[revPBE] Fe3C (Pnma), -2.4% biaxial strain in the (001) plane, other dimensions held: net magnetic moment μ = 1.3 μ_B/atom; vs experiment: unstrained Fe3C (cementite, Pnma): saturation moment per atom = 1.2 μB (291 K, average per Fe atom at 18 C)
[GGA-PBE] GdLaRu4Si4 (Cmmm, orthorhombic): net magnetic moment μ = 0.7 μ_B/atom
[GGA-PBE] HgMnSSe (P3m1, trigonal), under 1 GPa pressure: net magnetic moment μ = 1.2 μ_B/atom
[DFT-LDA] CoFe (P21/m, monoclinic): net magnetic moment μ = 2.2 μ_B/atom; vs experiment: CoFe (CuZn type, Pm-3m): saturation moment per atom = 2.35 μB (0 K, ordered state)
[DFT-LDA] Ag2MnSn (Fm-3m, cubic), lattice fixed to that of Ni2MnSn: net magnetic moment μ = 0.8 μ_B/atom
[GGA-PBE] Mn2NiO6Sn (R3, rhombohedral), (0001)-plane biaxial strain: +3%, cell clamped out of plane: net magnetic moment μ = 0.6 μ_B/atom
[r²SCAN] F6FeLi3 (R-3, rhombohedral): net magnetic moment μ = 0.5 μ_B/atom
[r²SCAN] stannite Cu2MnS4Sn: net magnetic moment μ = 0.6 μ_B/atom; vs experiment: saturation moment per atom = 0.5875 μB (in a saturating field, 1.4 K, vibrating-sample magnetometry)